Calculated properties

Measurements on Zr2CS (P63/mmc) find a = 3.39, c = 12.1 Å (hexagonal) and a density of 6.2 g/cm³ (theoretical density from lattice parameters). We ran DFT (PBEsol) on Zr2CS MAX phase (P63/mmc) and found that its cell parameter a is 3.388 Å, its lattice parameter c is 12.11 Å, its density ρ is 6.250 g/cm³, its average nearest-neighbor distance is 2.396 Å, its shortest bond length from C to its first coordination sphere is 2.308 Å and its maximum distance from C to its first-shell neighbors is 2.308 Å.

Experiment gives Cs2TiCl6 (Fm-3m) a = 10.24 Å and a density of 3.28 g/cm³ (298 K). When Cs2TiCl6 (Fm-3m) is calculated with r2SCAN meta-GGA, the cell parameter a is 10.31 Å, the density ρ is 3.186 g/cm³, the average nearest-neighbor distance is 2.644 Å, the shortest bond length from Cs to its first coordination sphere is 3.654 Å and the maximum distance from Cs to its first-shell neighbors is 3.654 Å.

We ran PBE+U on rhombohedral Ni6WO12 (R-3) and found that its cell parameter a is 9.124 Å and its lattice parameter c is 8.120 Å.

We ran PBE+D3(BJ) on monoclinic HfTiI8 (P2) (-0.5% uniaxial deformation along [010]) and found that its cell parameter a is 6.905 Å, its lattice parameter b is 8.199 Å, its lattice parameter c is 7.069 Å, its density ρ is 5.424 g/cm³, its average nearest-neighbor distance is 2.713 Å and its shortest bond length from I to its first coordination sphere is 2.582 Å.